| Formula | Space group | System | Theory | Remark | Volume per atom [Å^3/atom] | observed |
|---|---|---|---|---|---|---|
| Ru2Ir2Cu3Al7 | P4mm | +1.2% biaxial strain in the (100) plane | DFT (PBE) | - | 13.7 | - |
| LiH | Fm-3m | -2% biaxial strain in the (001) plane | rev-vdW-DF2 | - | 7.7 | unstrained LiH (Fm-3m): volume 8.45 Å³/atom (diffraction) |
| InAlN2 | P-6m2 | - | DFT-LDA | - | 12.2 | - |
| Co3FeB4 | Pm, No. 6 | under uniaxial strain of +1.5% in the [001] direction | DFT (PBE) | - | 7.8 | - |
| CuPt-type GaInP2 | - | - | GFN1-xTB (tight binding) | - | 24.1 | - |
| Ni2PtIrSi4 | Pm, No. 6 | (100) plane strained biaxially by +1.2% | DFT (PBEsol) | - | 13.5 | - |
| MnO2 | I4/m | no spin | DFT (PBE) | - | 11.0 | MnO2 (I4/m): volume 11.43 Å³/atom (diffraction) |
| TiHfO4 | P-4m2, No. 115 | - | DFT (PBE) | - | 10.7 | - |
| Zn5S4Se | I-4m2, No. 119 | - | LAK | doubtful: the cell isn't fully relaxed | 21.0 | - |
| AlGaP2 | R3m, No. 160 | R3m-ordered, unlike-pair fraction 38% | GFN1-xTB (tight binding) | - | 21.9 | - |
| Al2GaIn2Sb5 | R3m, No. 160 | under uniaxial strain of -0.5% in the [1-100] direction | PET-MAD-S 1.6 (machine-learned potential) | - | 31.5 | - |
| Sn4S2SeTe | C2/m, No. 12 | (100) plane strained biaxially by +0.5% | DFT (PBE) | - | 28.0 | - |
| MoNbS4 | P-6m2, No. 187 | under uniaxial strain of -1% in the [11-20] direction | GFN1-xTB (tight binding) | - | 16.9 | - |
| CoRhLu | Imma, No. 74 | - | DFT (PBEsol) | - | 15.3 | - |
| Nb7MoN8 | Pmmm, No. 47 | - | MACE-MPA-0 (machine-learned potential) | - | 11.0 | - |
| Al2PAs | R3m, No. 160 | - | DFT (PBE) | - | 22.2 | - |